Task: estimate the DFT-PBEsol result for HfAu4 in I4/m (+1% uniaxial strain along [001], other dimensions held) (remark: without LO-TO splitting).
Answer: maximum zone-center phonon frequency (no LO-TO splitting) 138 cm-1

Q: What does DFT-PBEsol give for CdZn$_2$BeS$_4$ in P$\bar{4}$2m (remark: without LO-TO splitting)?
A: The maximum zone-center phonon frequency (no LO-TO splitting) is 491 cm-1.

Q: What does DFT-PBEsol give for NiCuTe in F-43m (remark: without LO-TO splitting)?
A: The maximum zone-center phonon frequency (no LO-TO splitting) is 226 cm-1.

Task: estimate the SevenNet-0 (machine-learned potential) result for Sn6SSe3Te2 in Pmm2 (remark: without LO-TO splitting).
Answer: maximum zone-center phonon frequency (no LO-TO splitting) 176 cm-1

Task: estimate the DFT-HSE06 result for Pt$_2$TiHfCa in I$\bar{4}$m2 (remark: without LO-TO splitting).
Answer: maximum zone-center phonon frequency (no LO-TO splitting) 257 cm-1

Task: estimate the DFT-r2SCAN result for AuNa$_4$HCl$_2$ in P2/m (remark: without LO-TO splitting).
Answer: maximum zone-center phonon frequency (no LO-TO splitting) 485 cm-1

Task: estimate the DFT-r2SCAN result for Ag$_4$PtPd$_4$ in I4/mmm (uniaxial strain ε = -2% along [001]) (remark: without LO-TO splitting).
Answer: maximum zone-center phonon frequency (no LO-TO splitting) 176 cm-1

Task: estimate the r²SCAN+D4 result for BeTe in P4$_2$/mnm (remark: without LO-TO splitting).
Answer: maximum zone-center phonon frequency (no LO-TO splitting) 510 cm-1
In experiments on BeTe (F-43m), the highest zone-centre phonon is 461 cm⁻¹ (film, Raman scattering).

Task: estimate the DFT-r2SCAN result for GaSn$_2$CuO$_4$ in C2/m (uniaxial strain ε = +3% along [001]) (remark: without LO-TO splitting).
Answer: maximum zone-center phonon frequency (no LO-TO splitting) 645 cm-1

Task: estimate the DFT-r2SCAN result for B19 PtV (uniaxially strained by +1.6% along [010], zero transverse strain) (remark: without LO-TO splitting).
Answer: maximum zone-center phonon frequency (no LO-TO splitting) 250 cm-1

Task: estimate the DFT-HSE06 result for AlInCu$_2$Te$_2$Se$_2$ in P1 (remark: without LO-TO splitting).
Answer: maximum zone-center phonon frequency (no LO-TO splitting) 340 cm-1

Task: estimate the HSE06+D3(BJ) result for 3R-TaS$_2$ ((0001) in-plane biaxial strain of -1%) (remark: without LO-TO splitting).
Answer: maximum zone-center phonon frequency (no LO-TO splitting) 425 cm-1
In experiments on unstrained TaS2 (2H, P63/mmc), the highest zone-centre phonon is 400 cm⁻¹ (Raman spectroscopy).

Task: estimate the r²SCAN+D3(BJ) result for BaRaPd2O6 in P3m1 (remark: without LO-TO splitting).
Answer: maximum zone-center phonon frequency (no LO-TO splitting) 604 cm-1

Q: What does DFT-r2SCAN give for GaN in R3m (at 7.5 GPa) (remark: without LO-TO splitting)?
A: The maximum zone-center phonon frequency (no LO-TO splitting) is 754 cm-1.
Experiment gives GaN (F-43m) at ambient pressure a highest zone-centre phonon of 552 cm⁻¹.

Task: estimate the DFT-HSE06 result for Ga4AlP2As3 in R3m (remark: without LO-TO splitting).
Answer: maximum zone-center phonon frequency (no LO-TO splitting) 420 cm-1

Task: estimate the PET-OMAD-S (machine-learned potential) result for HgCN$_2$ in R$\bar{3}$m (remark: without LO-TO splitting).
Answer: maximum zone-center phonon frequency (no LO-TO splitting) 1969 cm-1

Task: estimate the DFT-PBEsol result for RbCsS$_2$ in Imm2 (remark: without LO-TO splitting).
Answer: maximum zone-center phonon frequency (no LO-TO splitting) 483 cm-1

Task: estimate the DFT-r2SCAN result for Zn$_2$Ni$_3$CoSc$_6$ in I4mm ((001) in-plane biaxial strain of -0.8%) (remark: without LO-TO splitting).
Answer: maximum zone-center phonon frequency (no LO-TO splitting) 273 cm-1

Task: estimate the PET-OMat-S (machine-learned potential) result for AuLa$_2$Ge in Amm2 (remark: without LO-TO splitting).
Answer: maximum zone-center phonon frequency (no LO-TO splitting) 139 cm-1

Q: What does PET-OMat-S (machine-learned potential) give for In4GaAs2Bi3 in R3m (remark: without LO-TO splitting)?
A: The maximum zone-center phonon frequency (no LO-TO splitting) is 196 cm-1.

Task: estimate the DFT-r2SCAN result for Heusler FeCo2Ge in Fm-3m (remark: without LO-TO splitting).
Answer: maximum zone-center phonon frequency (no LO-TO splitting) 252 cm-1

Task: estimate the DFT-HSE06 result for NiPtSi in P3m1 (remark: without LO-TO splitting).
Answer: maximum zone-center phonon frequency (no LO-TO splitting) 379 cm-1

Task: estimate the DFT-PBEsol result for CaHOI in P6$_3$mc (pressurized to 1.5 GPa) (remark: without LO-TO splitting).
Answer: maximum zone-center phonon frequency (no LO-TO splitting) 3521 cm-1

Q: What does DFT (LDA) give for β-KrF2 in P42/mnm (at 2 GPa) (remark: without LO-TO splitting)?
A: The maximum zone-center phonon frequency (no LO-TO splitting) is 557 cm-1.

Q: What does DFT (LDA) give for chalcopyrite ZnGeSb$_2$ ((001) in-plane biaxial strain of -1.5%) (remark: without LO-TO splitting)?
A: The maximum zone-center phonon frequency (no LO-TO splitting) is 233 cm-1.

Task: estimate the DFT-PBEsol result for Ag$_3$LiNa$_2$C$_6$ in R32 (uniaxially strained by +2.25% along [11$\bar{2}$0], zero transverse strain) (remark: without LO-TO splitting).
Answer: maximum zone-center phonon frequency (no LO-TO splitting) 1976 cm-1

Task: estimate the DFT-r2SCAN result for Ga$_3$Nb in I4/mmm (uniaxial strain ε = +0.8% along [001]) (remark: without LO-TO splitting).
Answer: maximum zone-center phonon frequency (no LO-TO splitting) 250 cm-1

Q: What does PET-OMat-S+D3(BJ) (machine-learned potential) give for K₂TiCl₂I₄ in #12 (in the K₂HfCl₂I₄ lattice) (remark: without LO-TO splitting)?
A: The maximum zone-center phonon frequency (no LO-TO splitting) is 353 cm-1.

Task: estimate the DFT-PBEsol result for In$_5$As$_2$Sb$_3$ in Imm2 ((001) in-plane biaxial strain of -4.5%) (remark: without LO-TO splitting).
Answer: maximum zone-center phonon frequency (no LO-TO splitting) 220 cm-1

Task: estimate the PET-OMat-S (machine-learned potential) result for Ga$_2$Zn$_2$ScSr in P$\bar{3}$m1 (in the unit cell of SrYZn$_2$Ga$_2$) (remark: without LO-TO splitting).
Answer: maximum zone-center phonon frequency (no LO-TO splitting) 186 cm-1

Task: estimate the rVV10 result for Pt$_2$Ti$_2$S$_6$TeSe in Cm (remark: without LO-TO splitting).
Answer: maximum zone-center phonon frequency (no LO-TO splitting) 409 cm-1

Q: What does DFT-r2SCAN give for ZnCdMg$_2$O$_4$ in Cm ((001) in-plane biaxial strain of -0.5%) (remark: without LO-TO splitting)?
A: The maximum zone-center phonon frequency (no LO-TO splitting) is 576 cm-1.